- Ta3Se4 (C2/m): HSE06 sizes of the largest moments within atomic spheres (Ta) 0.74 μB
- CoCsSbCl6 (P312): HSE06 sizes of the largest moments within atomic spheres (Co) 2.69 μB
- Ta2CuO6 (Imm2): HSE06 sizes of the largest moments within atomic spheres (Cu) 0.75 μB
- ZrNi3S3 (R-3): HSE06 sizes of the largest moments within atomic spheres (Ni) 0.73 μB
- RhFeCoO4 (P4122): HSE06 sizes of the largest moments within atomic spheres (Fe) 4.04 μB, sizes of the largest moments within atomic spheres (Co) 2.48 μB, sizes of the largest moments within atomic spheres (O) 0.15 μB
- Ac2CeN3 (Cmc21): HSE06 sizes of the largest moments within atomic spheres (Ce) 0.81 μB
- FeF2 (Pbcn): HSE06 sizes of the largest moments within atomic spheres (Fe) 3.48 μB [lab value: FeF2 (rutile, P42/mnm): ordered moment = 3.93 μB (single crystal, for Fe, high-energy nonresonant magnetic x-ray diffraction)]
- PaCeCa2P4 (P2/m): HSE06 sizes of the largest moments within atomic spheres (Ce) 0.98 μB
- CrMgF5 (P21/c): HSE06 sizes of the largest moments within atomic spheres (Cr) 2.38 μB
- Ni5Se4O12Br2 (P-1): HSE06 sizes of the largest moments within atomic spheres (Ni) 1.71 μB
- FrCoTaO2F4 (C2): HSE06 sizes of the largest moments within atomic spheres (Co) 2.63 μB
- Ni3FeSn2(PO4)6 (R3): HSE06 sizes of the largest moments within atomic spheres (Fe) 3.98 μB, sizes of the largest moments within atomic spheres (Ni) 1.83 μB
- CaAgRuF6 (P42nm): HSE06 sizes of the largest moments within atomic spheres (Ru) 0.66 μB
- UNaK2Br6 (P21/c): HSE06 sizes of the largest moments within atomic spheres (U) 2.78 μB
- CrTiVO6 (P42nm): HSE06 sizes of the largest moments within atomic spheres (Cr) 2.38 μB, sizes of the largest moments within atomic spheres (V) 0.12 μB
- Co2P5O16 (P2/c): HSE06 sizes of the largest moments within atomic spheres (O) 0.27 μB, sizes of the largest moments within atomic spheres (Co) 0.12 μB